Computed values

DFT-r2SCAN run on rhombohedral ThB2C (R-3m), (01-15) surface plane finished: surface energy γ = 1.96 J/m²
r²SCAN (on a learned potential's structures, which DFT didn't relax again where its forces were small, with any size correction from that potential's own relaxations) run on Ca3C3Br2 (Cmcm), ion: Br, by: vacancy, directions: 1 finished: Em(V_Br) along the lowest-barrier path = 0.56 eV
DFT-HSE06 run on CaBPO5 (P3121) finished: calculated Eg^dir = 7.38 eV
r²SCAN+rVV10 run on 1T-SnSeS finished: E_f = -0.47 eV atom⁻¹
DFT-r2SCAN run on trigonal AlMg2Sm3 (P-3m1), (01-11) surface plane finished: electron work function = 3.29 eV
DFT-r2SCAN run on MnCo7 (Im-3m) finished: magnetization M = 2.12 Bohr magnetons per atom
DFT-r2SCAN run on D019 SnFe3 (P6_3/mmc) finished: magnetization M = 2.00 Bohr magnetons per atom; vs lab value: saturation moment per atom 1.7 μB (single crystal, 2 K, SQUID magnetometry)
revTPSS run on PtIn2 (Fm-3m) finished: density ρ = 10.96 g cm⁻³, DOS(EF) = 0.37 per eV per atom; vs lab value: density 10.94 g/cm³ (damiaoite)
DFT-r2SCAN run on Ba3SrSb2O9 (P-1) finished: E_f = -2.54 eV atom⁻¹
r²SCAN+rVV10 run on MgBeTe2 (I-42d), (103) surface finished: surface energy γ = 0.61 J/m²
DFT-r2SCAN run on orthorhombic MgLiN (Pnma) finished: calculated bandgap energy = 2.96 eV; vs lab value: MgLiN (alloy, Fm-3m): band gap 3.3 eV
DFT-r2SCAN run on monoclinic Ga5Ag6 (Cm) finished: E_f = 0.05 eV atom⁻¹
DFT-r2SCAN run on rhombohedral Hf4C3P (R-3m) finished: volume per atom = 13.8 Å3/atom
DFT-r2SCAN run on orthorhombic Co5MoTi6 (Immm) finished: magnetization M = 0.25 Bohr magnetons per atom
DFT-r2SCAN run on orthorhombic AlInZnO4 (Cmcm), (112) surface plane finished: surface energy γ = 1.19 J/m²
DFT-r2SCAN run on tetragonal ZrHf2Si2 (P4/mbm) finished: magnetization M = 0.00 Bohr magnetons per atom